Computed values

We ran DFT (LDA) on YAu3 in Pm-3m (remark: without LO-TO splitting) and found that its maximum zone-center phonon frequency (no LO-TO splitting) is 155 cm-1.
We ran DFT-PBEsol on WNi in P4/mmm (+1.6% biaxial strain in the (001) plane, other dimensions held) (remark: without LO-TO splitting) and found that its maximum zone-center phonon frequency (no LO-TO splitting) is 204 cm-1.
When a 2D sheet of ordered Hf0.4Zr0.6S2 (+2.4% biaxial strain in its plane) is calculated with DFT-r2SCAN (remark: without LO-TO splitting), the maximum zone-center phonon frequency (no LO-TO splitting) is 331 cm-1.
As measured, unstrained SrTiO3 (cubic perovskite, Pm-3m) has a highest zone-centre phonon of 546.1 cm⁻¹ (single crystal, 300 K, FTIR reflectivity). When cubic STO (+4.5% biaxial strain in the (001) plane) is calculated with rigid-ion Morse (force field) (remark: without LO-TO splitting), the maximum zone-center phonon frequency (no LO-TO splitting) is 723 cm-1.
We ran MACE-MPA-0 (machine-learned potential) on Ag2P2S3Te3 in Cm (remark: without LO-TO splitting) and found that its maximum zone-center phonon frequency (no LO-TO splitting) is 480 cm-1.
Experiment gives unstrained Cu2O (cuprite, Pn-3m) a highest zone-centre phonon of 605 cm⁻¹ (single crystal, infrared reflectance with Kramers-Kronig transformation). We ran MACE-MPA-0 (machine-learned potential) on cuprite (copper(I) oxide) (+1.2% biaxial strain in the (001) plane) (remark: without LO-TO splitting) and found that its maximum zone-center phonon frequency (no LO-TO splitting) is 594 cm-1.
We ran SevenNet-l3i5 (machine-learned potential) on Y4SbO4Cl in C2/m (remark: without LO-TO splitting) and found that its maximum zone-center phonon frequency (no LO-TO splitting) is 494 cm-1.
When PbGe7 in Pmm2 is calculated with DFT-PBE (remark: without LO-TO splitting), the maximum zone-center phonon frequency (no LO-TO splitting) is 261 cm-1.